Simulation summary

[GW (G₀W₀@PBE)] rhombohedral Pb₄CdS₅ (R-3m, no. 166): computed smallest direct gap = 0.760 eV
[ωB97X] cubic Kr (Pm-3n, no. 223), at a pressure of 3 GPa: computed smallest direct gap = 12.91 eV [measured: Kr (Fm-3m) at ambient pressure: band gap = 11.6 eV (exciton series limit in absorption and reflection)]